Computed values

## Ba<sub>2</sub>LaCu<sub>3</sub>O<sub>7</sub> (space group Pmmm, No. 47), +1.5% (001) biaxial strain
DFT-PBEsol results
direction-averaged in-plane stress σ<sub>ip</sub> (positive for tension): 3.872 GPa

## GeZrO<sub>4</sub> (space group Pmmn, No. 59)
DFT (LDA) results
remark: doubtful
reciprocal of the direction-averaged inverse hole effective mass: 1.369 m₀

## LaLuF<sub>6</sub> (space group P2/m, No. 10)
DFT-PBEsol results
Voigt–Reuss–Hill shear modulus: 34.20 GPa
modulus of elasticity (Hill average): 89.29 GPa
Poisson's ratio (Voigt–Reuss–Hill average): 0.306
polycrystalline longitudinal sound velocity: 4.632 km s⁻¹
shear sound speed (polycrystalline): 2.451 km s⁻¹
Debye temperature from elastic constants: 326.4 K

## Cu<sub>2</sub>AlGaO<sub>4</sub> (space group P-3m1, No. 164)
GW (G₀W₀@PBEsol) results
theoretical energy band gap: 2.34 eV
observed: CuAl0.5Ga0.5O2 (alloy, R-3m): band gap 2.84 eV (optical absorption)

## Pt<sub>5</sub>NiSi<sub>3</sub> (space group Amm2, No. 38)
DFT-r2SCAN results
D(E) averaged from about 0.2 eV below to about 0.2 eV above E<sub>F</sub>: 0.203 states/eV per atom

## Nb<sub>2</sub>TiRe (space group P2/m, No. 10), -1.2% (001) biaxial strain
DFT-PBEsol results
unit-cell parameter a: 2.773 angstrom
length of lattice vector b: 4.461 angstrom
unit cell dimension c: 5.282 angstrom
ρ: 10.88 g/cm3
nearest-neighbor distance averaged over all atoms: 2.724 angstrom
shortest bond length from Ti to its first coordination sphere: 2.730 angstrom

## CoCdSb<sub>2</sub>S<sub>2</sub> (space group Pm, No. 6)
SCAN results
D(E) averaged from about 0.2 eV below to about 0.2 eV above E<sub>F</sub>: 0.177 states/eV per atom

## In<sub>2</sub>AlAs<sub>2</sub>Sb (space group I-4m2, No. 119)
DFT-HSE06 results
theoretical energy band gap: 0.57 eV

## YInSi2O7 (space group C2)
SevenNet-l3i5 (machine-learned potential) results
enthalpy of formation: -2.73 eV atom⁻¹

## ordered InBr<sub>0.5</sub>I<sub>0.5</sub> (space group Cm, No. 8)
DFT (LDA) results
atomic volume: 31.0 A^3/atom

## hexagonal close-packed Ru, at 5 GPa
SevenNet-0 (machine-learned potential) results
atomic volume: 13.7 A^3/atom
observed: Ru (P63/mmc) at ambient pressure: volume 13.57 Å³/atom (diffraction)

## PbSc<sub>2</sub>Te<sub>4</sub>, two-dimensional (2D) nanosheet
DFT-PBEsol results
CBM depth below vacuum: 4.62 eV

## AlBi₂FeO₆ (space group #146)
PET-OMat-S (machine-learned potential) results
atomic volume: 12.1 A^3/atom

## TaZrTi<sub>2</sub>Si<sub>4</sub> (space group Pm, No. 6)
MACE-MPA-0 (machine-learned potential) results
lowest optical phonon frequency at Γ (imaginary shown as negative): 108.8 cm-1

## Cs<sub>4</sub>BiTaCl<sub>12</sub> (space group P-3m1, No. 164)
DFT-PBE results
remark: doubtful
CBM effective mass: 4.03 m₀

## CrMoC<sub>2</sub> (space group R-3m, No. 166), +1% (0001) biaxial strain
DFT-PBE results
unit-cell parameter a: 3.063 angstrom
unit cell dimension c: 14.34 angstrom
ρ: 7.352 g/cm3
nearest-neighbor distance averaged over all atoms: 2.115 angstrom
shortest bond length from Mo to its first coordination sphere: 2.176 angstrom
longest Mo–neighbour distance in the first coordination sphere: 2.176 angstrom

## Cs2TiCl6 (space group Fm-3m), at 6 GPa
PET-OMat-S+D3(BJ) (machine-learned potential) results
remark: without LO-TO splitting
ω<sub>max</sub>(Γ): 345 cm-1

## Pb<sub>3</sub>SnSeTe<sub>3</sub> (space group P4/mmm, No. 123), ε_[110] = +0.5%, uniaxial
DFT-PBEsol results
unit-cell parameter a: 4.469 angstrom
unit cell dimension c: 12.63 angstrom
ρ: 7.916 g/cm3
nearest-neighbor distance averaged over all atoms: 3.100 angstrom
shortest bond length from Te to its first coordination sphere: 3.116 angstrom
longest Te–neighbour distance in the first coordination sphere: 3.265 angstrom

## TiPd<sub>5</sub> (space group F-43m, No. 216)
EAM (force field) results
remark: without LO-TO splitting
ω<sub>max</sub>(Γ): 320 cm-1

## Sb<sub>2</sub>OSe<sub>2</sub>, two-dimensional (2D) nanosheet
DFT-r2SCAN results
theoretical energy band gap: 0.00 eV

## YPb<sub>2</sub>TaO<sub>6</sub> (space group P4/mmm, No. 123), at 12 GPa
mBJ results
theoretical energy band gap: 2.66 eV

## Cd<sub>5</sub>ZnSe<sub>6</sub> (space group R3, No. 146)
Stillinger-Weber (force field) results
atomic volume: 26.8 A^3/atom

## Sn5Ge3O8 (space group Cm)
DFT-HSE06 results
theoretical smallest direct gap: 2.770 eV

## Ti<sub>3</sub>VO<sub>8</sub> (space group P-4m2, No. 115), at 5 GPa
LAK results
magnetic moment per atom: 0.08 Bohr magnetons per atom